Calculated properties

formula & symmetry & case & theory & remark & result & measured \\
\hline
InPS2Se2 & P1, no. 1 & substitutional Sn on the In site (Sn_In), 1 out of 6 & r2SCAN & doubtful & substitution energy 1.4 eV & - \\
Zn4AuPd3(110) surface & P4/mmm, no. 123 & slab thickness = 8.2 Å & r2SCAN & - & work function 4.6 eV & - \\
Al3Ga2In2N7 & Cm, no. 8 & substitutional B on the Al site (B_Al) (site 3 of 3), 1 out of 6 & r2SCAN & - & substitution energy 2.9 eV & - \\
ZnAgGd2(110) surface & P4/mmm, no. 123 & slab thickness = 5.1 Å & PBEsol & - & work function 3.2 eV & - \\
FeRuCaP2 & I-4m2, no. 119 & neutral Fe self-interstitial (Fe_i), supercell size: 25 atoms, reference: pure elements & BLYP & doubtful: it includes the strain energy of another functional's geometry & formation energy 3.8 eV & - \\
AlGa3In2N6 & R3, no. 146 & substitutional O on the N site (O_N) (site 4 of 4), 1 out of 12 & r2SCAN & - & substitution energy -1.2 eV & - \\
In4Ag4TeSe7 & P1, no. 1 & - & MACE-MPA-0 (machine-learned potential) & - & transverse speed of sound in a polycrystal 1.390 km/s; elastic Debye temperature 150.0 K & - \\
Pd3Ta & Pmmn, no. 59 & - & PET-OMAD-S (machine-learned potential) & - & volume 15 Å³/atom & Pd3Ta (I4/mmm): volume 15.01 Å³/atom (diffraction) \\
IrTe5(010) surface & C2/m, no. 12 & slab thickness = 4.1 Å & LDA & doubtful & density of states within about 0.2 eV of the Fermi level 0.333 states/eV per atom & - \\
GaCu2Ti & Fm-3m, no. 225 & - & HSE03 & - & theoretical band gap 0.0 eV & - \\
Mg3RuRh2Sn3 & P-62m & (10-10) surface, 13.0 Å film & PET-OMat-S (machine-learned potential) & - & surface energy 1.2 J/m2 & - \\
Ca2GaSi & Amm2 & (010) surface, 8.8 Å film & vdW-DF3-opt1 & doubtful: it includes the strain energy of another functional's geometry & surface energy 1.1 J/m2 & - \\